PBE gives NbSiC2 (P3m1) (under biaxial strain of -2.4% in the (0001) plane) a perpendicular strain ε_⊥ along the (0001) normal of 1.557 %.
PBEsol predicts that Ba2FeNbO6 (P4/mmm) (under biaxial strain of +1% in the (001) plane) has a mean atomic volume of 13.3 Å^3/atom.
PET-OMAD-S (machine-learned potential) gives In6GaSb7 (R3m) (under biaxial strain of -1.6% in the (0001) plane) an E_strain of 4.388 meV/atom and an average in-plane stress (σ_xx + σ_yy)/2 (tensile > 0) of -1.334 GPa.
LDA predicts that a two-dimensional (2D) nanosheet of MoSeTe (remark: doubtful) has an ionization potential of 5.78 eV.
PBE gives C15 LuNi2 (ε_[001] = +0.8%, uniaxial) a density of states N(E) averaged over approximately E_F ± 0.2 eV of 0.684 states/eV per atom, an E_strain of 0.275 meV/atom and a uniaxial normal stress (compression negative) of 0.899 GPa.
MACE-MPA-0 (machine-learned potential) gives MoCoP2 (P-3m1) a lowest ω_opt(Γ) (< 0 if imaginary) of 162.5 cm⁻¹.
PBEsol gives SrCo2Ge2 (I4/mmm) a density of states N(E) averaged over approximately E_F ± 0.2 eV of 0.462 states/eV per atom.
PBE predicts that InB5N6 (Cm) (remark: doubtful: it includes the strain energy of another functional's geometry) has a formation enthalpy of -0.68 eV/atom.
PBE gives IrPtSi2 (P21/m) (-1.5% biaxial strain in the (001) plane) a density of states N(E) averaged over approximately E_F ± 0.2 eV of 0.133 states/eV per atom, an E_strain of 7.818 meV/atom and an average in-plane stress (σ_xx + σ_yy)/2 (tensile > 0) of -5.677 GPa.
PBE gives CdZnSiGeO6 (R3) an electron band mass of 0.27 m_e.
PET-OMat-S (machine-learned potential) predicts that MnS2 (Pnma) (remark: doubtful: it relaxed to a cell whose proportions differ from the given one's by over 8%) has a lowest ω_opt(Γ) (< 0 if imaginary) of 62.80 cm⁻¹.
HSE06 predicts that MnTe (I-4m2) has a calculated band gap of 2.68 eV. In the lab, MnTe (P63/mmc) shows a band gap of 1.3 eV (roughly, an indirect gap, at liquid-helium temperature, on a bulk sample).